First-principles data

## LaTi₃ intermetallic in P6̄m2, #187
r2SCAN+SOC results
average volume per atom: 20.8 Å^3/atom

## NiSn₂ intermetallic in Pnnm, #58
PBEsol results
E_f: -0.19 eV/atom

## TiCuAg in I4mm
PBEsol results
near-Fermi-level density of states (DOS, window half-width ≈ 0.2 eV): 0.631 states/eV per atom
⟨v_F⟩: 2.170 10⁵ m/s
electron spin polarization in an energy window around E_F: -2.59 %
single-crystal elastic constant C11: 155.1 GPa
single-crystal elastic constant C12: 159.6 GPa
single-crystal elastic constant C13: 111.5 GPa

## palladium platinum germanide PdPtGe in P6₃mc, #186
r2SCAN results
average volume per atom: 16.0 Å^3/atom

## NaYOS in R3̄m, #166, with the lattice vectors of YAgOS
r2SCAN results
average nearest-neighbor distance ⟨d_NN⟩: 2.386 angstrom
average distance from the Na site to its 7 nearest neighbors: 2.744 angstrom

## HfNiCuSi2 in I-4m2
AM05 results
near-Fermi-level density of states (DOS, window half-width ≈ 0.2 eV): 0.264 states/eV per atom

## titanium platinum boride Ti₃PtB₄ in Pmmm, #47
PET-OMat-S (machine-learned potential) results
bulk modulus K: 223 GPa

## YBr3 in C2/m
LDA results
E_f: -2.23 eV/atom
expt.: YBr3 (R-3): formation enthalpy -845.6 kJ/mol, or -2.191 eV/atom (298 K, solution calorimetry in 4 N HX)

## K3H2Br in P-3m1
SevenNet-0 (machine-learned potential) results
average volume per atom: 28.1 Å^3/atom

## strontium osmium oxide SrOs₂O₆ in P3̄1m, #162
r2SCAN results
remark: without LO-TO splitting
highest phonon wavenumber at q = 0 (without LO–TO splitting): 671 1/cm

## TiAu₄ intermetallic in I4/m, #87, +2.4% isotropic strain within the (110) plane
r2SCAN results
E_strain: 10.57 meV atom⁻¹
average in-plane stress (tensile positive): 4.032 GPa

## hafnium molybdenum carbide HfMoC in P31m, #157
r2SCAN results
average volume per atom: 14.0 Å^3/atom

## Sr₅SeS₃Te in Cm, #8
r2SCAN results
frequency of the lowest Γ-point optical mode (negative values denote imaginary frequencies): 67.46 1/cm
ε_∞ (isotropic average): 4.595
directionally averaged long-wavelength refractive index: 2.143

## strontium manganese oxide Sr₂MnO₃ in Immm, #71
PBEsol+SOC results
near-Fermi-level density of states (DOS, window half-width ≈ 0.2 eV): 0.179 states/eV per atom
maximum local spin moment: 3.192 μB
largest single-atom μ_orb (magnitude): 0.022 μB

## yttrium scandium tungsten oxide Y₄Sc₂WO₁₂ in P1, #1
r2SCAN results
remark: doubtful
m_e*: 4.11 m_0

## InZr₄O₂S in P6̄m2, #187
PBEsol results
single-crystal elastic constant C33: 242.7 GPa
single-crystal elastic constant C44: 100.4 GPa
polycrystalline Poisson's ratio ν (Hill average): 0.293
polycrystalline longitudinal sound velocity: 5.994 km/s
shear sound speed (polycrystalline): 3.244 km/s
Debye temperature from elastic constants: 432.1 K